SrTiO3 (space group P4mm) by DFT-PBEsol -> volume 12 Å³ per atom [experiment: SrTiO3 (Pm-3m): volume = 11.91 Å³/atom (diffraction)]